Simulation summary

Sc substituting for La in LaCu3S3 (space group R-3) (1 in 4) was studied in HSE06, where its theoretical largest spacing between adjacent energy levels near the Fermi level equals 2.162 eV and its theoretical energy separation between the highest filled and lowest empty states equals 2.162 eV.
The (001) surface of CaMgS2 (space group Cmcm) (10.9 Å film) was studied in PBEsol+D3(BJ), where its E_vac − E_CBM equals 2.1 eV.
Within PBEsol+SOC, the (001) orthorhombic WUC2 surface (space group Pnma, #62) (t_film = 11.0 Å) is found to have a work function of 4.8 eV.
Within r²SCAN, InGa2Al2N5 (space group I4mm) is found to have a length of lattice vector a of 3.023 angstrom and a length of lattice vector c of 21.34 angstrom.
tetragonal Rh3W (space group I4/mmm, #139) was studied in MACE-MPA-0 (machine-learned potential), where its c44 equals 198.0 GPa, its polycrystalline Poisson's ratio ν (Hill average) equals 0.277, its speed of sound (longitudinal, polycrystalline) equals 6.124 km/s, its polycrystalline shear wave velocity equals 3.401 km/s and its Debye temperature ΘD from the average sound velocity equals 461.8 K.
the (110) monoclinic Co2La4Mg3 surface (space group P2/m, #10) (t_film = 9.9 Å) was studied in HSE03, where its DOS within ~0.2 eV of EF equals 0.748 states/eV per atom.
Within HSE06, monoclinic CrCs4SeS3 (space group Cm, #8) is found to have a nearest-neighbor distance averaged over Se atoms of 2.365 angstrom and a nearest-neighbor distance averaged over S atoms of 2.194 angstrom.
the (101) tetragonal Al3Co2Fe surface (space group P4/mmm, #123) (t_film = 8.0 Å) was studied in PBEsol, where its magnetic moment equals 0.3 μ_B/atom.
Within HSE06, orthorhombic IrRu3 (space group Pmmn, #59) is found to have a theoretical bandgap energy of 0.0 eV.
As measured, PbSe0.5Te0.5 (alloy, Fm-3m) has a band gap of 0.3 eV (300 K, optical gap). tetragonal ordered PbSe0.5Te0.5 (space group P4/mmm, #123) was studied in HSE06, where its theoretical largest spacing between adjacent energy levels near the Fermi level equals 0.801 eV and its theoretical energy separation between the highest filled and lowest empty states equals 0.801 eV.
Selenium-site antimony (SbSe) (site 2 of 5) in monoclinic ordered Cd0.2Hg0.8S0.5Se0.5 (space group Cm, #8) (10% Sb substitution) was studied in TM (remark: doubtful), where its total spin magnetic moment of the cell equals 0.121 Bohr magnetons and its largest local magnetic moment (spin contribution) equals 0.025 Bohr magnetons.
Within HSE03, tetragonal MnScGe (space group P4/nmm, #129) is found to have a DOS within ~0.2 eV of EF of 0.427 states/eV per atom, a degree of spin polarisation around EF of -54.02 % and a largest local magnetic moment (spin contribution) of 3.816 Bohr magnetons.
A (11-20) slab of NiPd (roughly 8 Å in thickness, outermost Pd sites occupied by Ru) was studied in HSE06 (remark: doubtful), where its work function equals 4.1 eV.
Sc4Ir2Rh (space group R-3m) was studied in r2SCAN+D3(BJ)-ATM+SOC, where its formation enthalpy equals -1.0 eV/atom.
Nb6VPd (space group I4/mmm) was studied in PBEsol, where its DOS within ~0.2 eV of EF equals 0.937 states/eV per atom.
Pd8AgZn2 (space group Immm) was studied in r2SCAN+SOC, where its DOS within ~0.4 eV of EF equals 0.851 states/eV per atom.